monoclinic CdMg5Te6 (space group C2, monoclinic) was studied in DFT-LDA, where its volume equals 25.7 A^3/atom.

hexagonal Zr3Fe4Sb2 (space group P-62m, hexagonal) was studied in MACE-MPA-0 (machine-learned potential), where its volume equals 17.8 A^3/atom.

Pb3SnTi2O9 (space group Cm) was studied in MACE-MPA-0+D3(BJ) (machine-learned potential), where its volume equals 13.1 A^3/atom.

hexagonal Li6CuAl (space group P-6m2, hexagonal) was studied in r²SCAN (remark: doubtful), where its volume equals 16.2 A^3/atom.

chalcopyrite CuInSe2 (space group I-42d) was studied in GGA-PBE, where its volume equals 25.5 A^3/atom. Experimentally, it has a volume of 24.29 Å³/atom (diffraction).

Within PET-MAD-S 1.6+D3(BJ) (machine-learned potential), wurtzite zinc(II) selenide (space group P6_3mc, hexagonal) is found to have a volume of 22.4 A^3/atom. When it is measured, the volume is 22.39 Å³/atom (diffraction).

MnCoNi6 (space group P4/mmm) (-1.5% uniaxial strain along [001]) was studied in GGA-PBE, where its volume equals 11.1 A^3/atom.

Within r²SCAN, rhombohedral MoIr (space group R-3m, rhombohedral) is found to have a volume of 14.9 A^3/atom. In experiments on MoIr (Pmma), the volume is 14.64 Å³/atom (diffraction).

Within GGA-PBE, trigonal In2AlP3 (space group P3m1, trigonal) is found to have a volume of 24.4 A^3/atom.

AuGaAl (space group F-43m) (+3% biaxial strain in the (001) plane) was studied in GGA-PBEsol, where its volume equals 18.5 A^3/atom.

Within PET-OMAD-S (machine-learned potential), tetragonal K4PbTe3 (space group I4/mcm, tetragonal) is found to have a volume of 35.4 A^3/atom.

Within PET-OMat-S (machine-learned potential), CsCl-type LuAu (ε_biax = -2% in the (111) plane) is found to have a volume of 21.5 A^3/atom. Experimentally, unstrained LuAu (Pm-3m) has a volume of 21.35 Å³/atom (diffraction).

Within EAM (force field), cubic Ta (tantalum metal) (space group Fm-3m, cubic) is found to have a volume of 17.7 A^3/atom. Experiment gives Ta (P-421m) a volume of 18.44 Å³/atom (295 K, diffraction).

orthorhombic NaNO2 (sodium nitrite) (space group Imm2, orthorhombic) (ε_biax = -2.4% in the (100) plane) was studied in PET-OMat-S (machine-learned potential), where its volume equals 13.6 A^3/atom. When unstrained NaNO2 (Imm2) is measured, the volume is 13.92 Å³/atom (diffraction).

Within GGA-PBE, AuPdZn2 (space group Fm-3m) is found to have a volume of 15.3 A^3/atom.

Within GGA-PBEsol, tetragonal HfCoNiSi2 (space group I-4m2, tetragonal) (ε_biax = -1.2% in the (001) plane) is found to have a volume of 13.0 A^3/atom.

Within optB88-vdW, monoclinic Mg3Zn5O8 (space group Pm, monoclinic) (Pm ordering, 54% unlike pairs) is found to have a volume of 12.2 A^3/atom.

Within GGA-PBE, tetragonal WReO6 (space group P4/mmm, tetragonal) (ε_biax = -2.4% in the (001) plane) is found to have a volume of 13.1 A^3/atom.

Within MACE-MPA-0 (machine-learned potential), WMo5 (space group P4/mmm) (-2.4% uniaxial strain along [001]) is found to have a volume of 15.6 A^3/atom.

Within CHGNet 0.3.0 (machine-learned potential), cubic Ga4Sb3P (space group P-43m, cubic) is found to have a volume of 27.0 A^3/atom.

Within DFT-LDA, tetragonal Ca2TaSnO6 (space group P4/mmm, tetragonal) (under an applied pressure of 5 GPa) is found to have a volume of 12.3 A^3/atom.

trigonal BaNa2S2 (space group P-3m1, trigonal) was studied in GGA-PBE, where its volume equals 27.5 A^3/atom.

wurtzite silicon carbide (-1.2% uniaxial deformation along [1-100]) was studied in EDIP (force field), where its volume equals 10.3 A^3/atom. Experiment gives unstrained SiC (P63mc) a volume of 10.34 Å³/atom (diffraction).

HfFe2C (space group Fm-3m) was studied in GGA-PBEsol, where its volume equals 10.8 A^3/atom.

Within PET-OMat-S+D3(BJ) (machine-learned potential), rhombohedral Hf3Si3N8 (space group R3, rhombohedral) is found to have a volume of 11.6 A^3/atom.

Within GGA-PBEsol, trigonal In3Ga2AlAsN5 (space group P3m1, trigonal) is found to have a volume of 15.0 A^3/atom.

Within PET-OMAD-S (machine-learned potential), trigonal Li6In5Al (space group P3m1, trigonal) (under an applied pressure of 2.5 GPa) is found to have a volume of 17.7 A^3/atom.

Within PBE+D3(BJ), trigonal TaPbS3Te (space group P3m1, trigonal) (under an applied pressure of 0.5 GPa) is found to have a volume of 23.1 A^3/atom.

Within GGA-PBE, ScNbSn4 (space group F222) is found to have a volume of 22.3 A^3/atom.

hexagonal La3Fe13B2 (space group P6/mmm, hexagonal) was studied in GGA-PBE, where its volume equals 14.2 A^3/atom.

Within GGA-PBEsol, CuAu-type copper indium sulfide (+2% uniaxial deformation along [100]) is found to have a volume of 20.9 A^3/atom. In the lab, unstrained CuInS2 (I-42d) shows a volume of 21.22 Å³/atom (diffraction).

delta-molybdenum mononitride (space group P6_3mc, hexagonal) was studied in r²SCAN, where its volume equals 10.0 A^3/atom. Measurements on MoN (P63mc) find a volume of 10.01 Å³/atom (diffraction).